Computed values

ordered ZrSi0.5Ge1.5 in #38
functional: HSE06
calculated VBM–CBM gap: 0.00 eV

Cu3 Mn1 Ni4 in #123
functional: mBEEF
calculated VBM–CBM gap: 0.00 eV

F1 I2 La1, 2D slab, two layers, parallel, I over I
functional: HSE12
calculated VBM–CBM gap: 4.09 eV

ordered Zr0.5Ti0.5O2 in #119, 1 + 1 superlattice
functional: r2SCAN
calculated VBM–CBM gap: 2.63 eV
expt.: Zr0.5Ti0.5O2 (alloy, Pbcn): band gap 3.65 eV (diffuse reflectance at room temperature)

C1 Nb2 in #164
functional: HSEsol
calculated VBM–CBM gap: 0.00 eV
expt.: NbC0.5 (alloy, orthorhombic): band gap 0 eV (a metal, no gap)

VO2(R)
functional: AM05
calculated VBM–CBM gap: 0.00 eV
expt.: VO2 (phase not stated): band gap 0.67 eV (semiconducting state, below transition)

M'-YTaO4
functional: SCAN
calculated VBM–CBM gap: 4.57 eV
expt.: band gap 5.1 eV (powder, absorption edge and luminescence excitation)

Hf1 Sb2 in #129
functional: vdW-DF-cx
calculated VBM–CBM gap: 0.00 eV

Ga1 K1 S2 in #5
functional: PBEsol
calculated VBM–CBM gap: 3.04 eV

Ag1 In1 in #62
functional: HSE12s+SOC
calculated VBM–CBM gap: 0.00 eV

Nb1 S2 Se2 Ta1 in #8, 1 + 1 superlattice
functional: optB88-vdW
calculated VBM–CBM gap: 0.00 eV

Br2 Cl1 Cs1 Sn1 in #38
functional: PBEsol
calculated VBM–CBM gap: 0.21 eV
expt.: Br2 Cl1 Cs1 Sn1 (alloy, Pm-3m): band gap 2.1 eV (diffuse reflectance)